formula, space group, system, method, remark, result, experimental value
YAg₃OIBr₃, "P4/nmm, #129", -, r²SCAN, -, net magnetic moment 0.00 μB per atom, -
M-fergusonite PrNbO₄, -, -, HSE06, 4f moments left out, net magnetic moment 0.00 μB per atom, -
ZnMnTi₂O₆ (101̄4), "R3, #146", -, r²SCAN+U, -, surface energy 1.28 J/m², -
Tl₃GeO₆, "Cmc2₁, #36", -, r²SCAN, -, bulk modulus 117 GPa, -
ScSbS₃, "Pnma, #62", -, r²SCAN, -, electronic permittivity by r2SCAN 7.97, -
Ti₂Cu₃, "I4/mmm, #139", -, r²SCAN, -, volume 13.6 Å³ per atom, volume = 13.77 Å³/atom (diffraction)
Lu₃MgCu₄Sn₄, "P4̄3m, #215", -, r²SCAN, -, phonon-limited resistivity at 300 K along the best direction in r2SCAN 27.66 μΩ cm; ratio of the highest to the lowest resistivity by direction in r2SCAN 1.00; phonon-limited resistivity at 77 K by Ziman's formula in r2SCAN 4.59 μΩ cm; rise of the phonon-limited resistivity with temperature at 300 K in r2SCAN 0.357 % per K; Drude lifetime of the electrons at 300 K in r2SCAN 18.7 fs; plasma energy in r2SCAN 3.08 eV, -
CoZnIn2, P42/mnm, -, r²SCAN, -, net magnetic moment 0.00 μB per atom, -
Y4In3Te9, R-3m, (0001) surface, r²SCAN+rVV10, -, surface energy 0.14 J/m², -
NH4K3Na3Tl3Be4InAlF22, P1, -, r²SCAN+rVV10, -, volume 12.9 Å³ per atom, -
Li₆ZnO₄, "P4₂/nmc, #137", -, HSE06, -, calculated least direct gap 5.50 eV, -
Cu₂SiO₃, "Cmc2₁, #36", -, r²SCAN, -, bulk modulus 67 GPa, -
Y₂Cu₃Zn₈Al₆, "R3̄m, #166", -, r²SCAN, -, net magnetic moment 0.00 μB per atom, -
Cu₃AgP₈, "P1, #1", -, r²SCAN, -, density 4.50 g/cm³; energy above competing phases 22 meV/atom; cohesive energy 3.60 eV/atom, -
hexagonal GeSb₂Te₄, "R3̄m, #166", "temperature: 600, bands: hse06, carriers: holes, doping: 19", "AMSET without the carriers' screening of phonons (r²SCAN's bands fitted to HSE06's, with spin-orbit coupling)", -, share of polar phonons in the pure crystal's scattering of holes at 600 K 88 %; rate at which polar phonons scatter holes in the pure crystal at 600 K 60.3 per ps; Seebeck coefficient with 10¹⁹ holes per cm³ at 600 K by AMSET 258 μV/K, -
PbSb2O6-type CaSb₂O₆, -, -, r²SCAN, -, volume 13.4 Å³ per atom, "volume = 13.27 Å³/atom (294 K, diffraction)"
Zr₃Nb₃C, "Fd3̄m, #227", -, r²SCAN, -, density 7.34 g/cm³; energy above competing phases 102 meV/atom; cohesive energy 6.50 eV/atom; states at Fermi level 1.30 per eV per atom, -
rutile HfO2, P42/mnm, -, r²SCANh, -, formation energy -3.79 eV per atom, "HfO2 (monoclinic, P21/c): formation enthalpy = -3.9547 eV/atom (298 K)"
PbSnO₃, "R3c, #161", -, r²SCAN+rVV10, -, density 9.21 g/cm³; energy above competing phases 39 meV/atom; cohesive energy 4.68 eV/atom, PbSnO3 (phase not stated): density = 8.1 g/cm³
InGaAsP, Pmm2, -, HSE06, -, calculated least direct gap 1.08 eV, -
AgIn(SeO₄)₂, "C2/m, #12", -, "at 0 K, the Pockels tensor", -, largest clamped Pockels coefficient r 0.00 pm/V; largest clamped n³r over the permittivity along the field 0.00 pm/V; clamped n³r in the best direction 0.0 pm/V, -
K2PrSbS4, P2/c, -, "at 0 K, the Pockels tensor", -, largest clamped Pockels coefficient r 0.00 pm/V; clamped n³r over the permittivity along the field in the best direction 0.00 pm/V; largest clamped n³r 0.00 pm/V, -
BeNiO₂, "P4₂/mmc, #131", -, r²SCAN, -, density 5.03 g/cm³; energy above competing phases 97 meV/atom; cohesive energy 5.51 eV/atom, -
CsAlO₂, "I4₁/amd, #141", -, r²SCAN, -, net magnetic moment 0.00 μB per atom, -
rutile-type TaO₂, -, -, r²SCAN, -, shear modulus 115 GPa; Young's modulus 302 GPa, -
Cu₈ZnCoTa₆O₂₄, "R3, #146", -, r²SCAN+U, -, largest atomic moment 2.62 μB; magnetisation 0.00 T; lead of parallel spins over the best other order -4 meV per magnetic atom, -
CaIn₂S₄, "Cccm, #66", "gap: HSE06, wavelength: 193, period: 100, width: 30, height: 150", "r²SCAN with the gap of HSE06, with independent particles", -, film's refractive index n at 193 nm 2.63; film's extinction coefficient k at 193 nm 1.76, -
tetragonal KN₃, -, -, r²SCAN, -, shear modulus 14 GPa; Young's modulus 35 GPa, -
Al4SnTe4, Pa-3, -, HSEsol, -, net magnetic moment 0.00 μB per atom, -
GdMnNi2Cu2, Cmmm, -, r²SCAN, -, density 8.65 g/cm³; energy above competing phases 12 meV/atom; cohesive energy 4.30 eV/atom; states at Fermi level 0.44 per eV per atom, -
Al3SbTe3, Amm2, (011) surface, r²SCAN+rVV10, may be polar, surface energy 0.51 J/m², -
rhombohedral GeSe (011̄5), -, -, r²SCAN+rVV10, -, surface energy 0.34 J/m², -